Computed values

compound  symmetry  system  method  remark  IP [eV]  observed
Hg2ZnTe3  Imm2  (010) surface plane, 20.6 Å thick film  PBE  -  4.99  -
α-quartz SiO2  P3221  (0001) surface plane, 7.4 Å thick film  HSE06@PBE  -  9.82  SiO2 (amorphous): ionisation energy = 9.4 eV
Mg2PCl  P-6m2  (11-20) surface plane, 13.4 Å thick film  PBEsol  -  4.97  -
CdP2SnS6  R-3  sheet, 1 layer  r2SCAN  -  5.86  -
2H-SiC  P63mc  (10-10) surface plane, 10.7-Å-thick slab passivated with hydrogen  r2SCAN  -  5.12  -
WTe2  -  sheet, +1% in-plane biaxial strain  LDA  -  4.95  -
ordered ZnS0.2Se0.4Te0.4  R3m  (11-20) surface plane, 6.2 Å thick film  PBE  -  5.54  -
wurtzite ZnS  -  (11-20) surface plane, 5.8 Å thick film  r2SCAN  -  6.46  ZnS (phase not stated): ionisation energy = 7.5 eV (photothreshold)
PbFI  -  Bi_Pb center in a sheet, in-plane biaxial strain ε = +1.5%, substitution fraction 1/8  PBE  doubtful  5.20  -
orthorhombic GeS  Pnma  sheet, 2 layers  LDA  -  5.13  GeS (orthorhombic (GeS-type, Pnma)): ionisation energy = 5.7 eV (photoemission)
rhombohedral SbI3  -  sheet, 2-layer slab  r²SCAN+D3(BJ)  -  6.24  -
body-centered tetragonal C  -  (101) surface plane, 4.3-Å-thick slab passivated with hydrogen  r²SCAN+D4  -  3.69  -
BN  Fmm2  sheet, 3-layer slab  LDA  -  6.01  -
HfSn2S5Se  Cm  sheet, 2 layers  rev-vdW-DF2  doubtful  6.34  -
TiSiO4  Pmn21  (100) surface plane, 4.2 Å thick film  PBEsol  -  6.60  -
ordered SnS0.6Se1.4  Cm  sheet, 1 monolayer  PBE+D3(BJ)  doubtful  6.04  -
Ga3P2As  Cm  (010) surface plane, 11.7 Å thick film  PBEsol  -  5.15  -
AgInI4  P2/m  sheet, 2-layer slab  PBE+D3  -  5.56  -
1T-SnSe2  -  sheet, 2-layer slab  HSE06  -  6.46  -
HgMg3S3Se  P3m1  (11-20) surface, 6.2 Å film  WC  -  5.70  -
ordered W0.5Mo0.5SSe  Cm  sheet, 2-layer slab  PBE+D3(BJ)  doubtful  5.16  -
ordered Sn0.5Si0.25Ge0.25SeS  -  sheet  LDA  -  6.33  -
Cd2ZnS2Se  Imm2  (100) surface plane, 6.1 Å thick film  PBE+D3(BJ)  -  5.80  -
Cd2PCl  P3m1  (11-20) surface plane, 4.3 Å thick film  HSE03  -  5.98  -